According to HSE06@PBE, tetragonal Hf2BiLiO6 (P4/mmm, no. 123) has a computed direct band gap of 3.978 eV.

According to PBEsol, high quartz (silica) (ε_biax = +2% in the (0001) plane, all other strains zero) has a computed direct band gap of 5.614 eV. Experimentally, unstrained SiO2 (P42/mnm) has an optical gap of 8.75 eV (single crystal, 290 K, optical absorption threshold).